Compound	Symmetry	Functional	Remark	Calculated band gap [eV]	observed
Cd<sub>2</sub>AuGaSe<sub>2</sub>S<sub>2</sub>	Cm, No. 8	G0W0 with spin-orbit coupling	-	0.57	-
Hg<sub>2</sub>GeSiAs<sub>4</sub>	I-4, No. 82	r2SCAN+rVV10	without spin-orbit coupling	0.00	-
L-LiTa<sub>3</sub>O<sub>8</sub>	-	DFT-HSE06	-	5.27	-
Mg3ZnV16O36	P1	r2SCAN+U	-	1.89	-
spinel CdSc<sub>2</sub>S<sub>4</sub>	-	r2SCANh	-	1.97	band gap 2.3 eV (spinel)
CaCu<sub>2</sub>S<sub>2</sub>	P-3m1, No. 164	r2SCANh	-	2.34	-
RaMn23F48	P1	r2SCAN+U	-	3.59	-
TaPt2	Immm	DFT-r2SCAN	-	0.00	-
YHf<sub>3</sub>N	Pm-3m, No. 221	DFT-r2SCAN	-	0.00	-
CuBC<sub>4</sub>N<sub>4</sub> (copper(I) tetracyanoborate)	P-43m, No. 215	DFT-HSE06	-	4.83	-
Mg2VO3	I4/mmm	DFT-HSE06	-	2.52	-
Ba<sub>3</sub>Ga<sub>3</sub>SbSi<sub>2</sub>O<sub>14</sub>	P321, No. 150	DFT-HSE06	-	5.38	-
Ba2Mg16In	R3m	DFT-r2SCAN	-	0.00	-
InNbO<sub>4</sub> (indium niobate)	P2/c, No. 13	QSGW	-	6.21	-
Mg<sub>2</sub>ZnTe<sub>3</sub>	Cc, No. 9	an optimally tuned hybrid with spin-orbit coupling	-	3.30	-
NiAsO<sub>3</sub>	P1, No. 1	r2SCAN+U+rVV10	-	3.15	-
CaSn3Te4	R-3m	DFT-HSE06	-	0.68	-
Cs2HgGeTe4	I-42m	HSEsol	-	1.19	-
cation-ordered wurtzite Zn<sub>3</sub>WN<sub>4</sub>	-	an optimally tuned hybrid with spin-orbit coupling	-	3.87	band gap 4.0 eV (powder, diffuse reflectance)
Cu<sub>2</sub>GaAlTe<sub>4</sub>	I-4, No. 82	r2SCAN+rVV10	-	0.98	Cu2GaAlTe4 (alloy, I-42d): band gap 1.65 eV (film, optical absorption)
Sn<sub>2</sub>Sb<sub>2</sub>Te<sub>5</sub>	P-3m1, No. 164	vdW-DF-cx	-	0.00	-
NaSr<sub>3</sub>NbO<sub>6</sub>	R-3c, No. 167	DFT-HSE06	-	4.95	-
Hf<sub>2</sub>TcPd	Fm-3m, No. 225	r2SCAN+rVV10	-	0.00	-
ZnSiAsP	Cc, No. 9	DFT-r2SCAN	-	1.42	-